Simulation summary

CaCo3V4O12 (calcium cobalt vanadium oxide) (space group Im-3, no. 204); BEEF-vdW; net magnetization: 0.4 μ_B/atom
PtTaNbTe6 (platinum tantalum niobium telluride) (space group Cm, no. 8), +1.5% isotropic strain within the (001) plane; DFT-HSE06; theoretical band-gap energy: 0.0 eV
ordered Hg0.75Zn0.25S0.25Te0.75 (space group R3m, no. 160); r²SCANh; theoretical band-gap energy: 0.0 eV
Ca2Ir2Al intermetallic (space group Immm, no. 71), uniaxial strain ∥ [001]: -1.5%; vdW-DF-C09; theoretical band-gap energy: 0.0 eV
NbCrSe5 (niobium chromium selenide) (space group P21/m, no. 11); rMGGAC; D(E) averaged from about 0.4 eV below to about 0.4 eV above E_F: 0.214 states/eV per atom; spin polarization around the Fermi energy: 35.09 %; largest local magnetic moment (spin contribution): 3.050 μ_B
CuPt2CoAl4 intermetallic (space group Cmmm, no. 65); DFT-PBEsol; ΔH_f: -0.7 eV atom⁻¹
ThSi2-type YSi2 (space group I41/amd), +1% biaxial strain in the (110) plane; DFT-HSE06; mean atomic volume: 19 Å³ per atom [experiment: unstrained YSi2 (P6/mmm): volume = 17.71 Å³/atom (diffraction)]
BaSn5 (space group P6/mmm); DFT-PBEsol; mean atomic volume: 29 Å³ per atom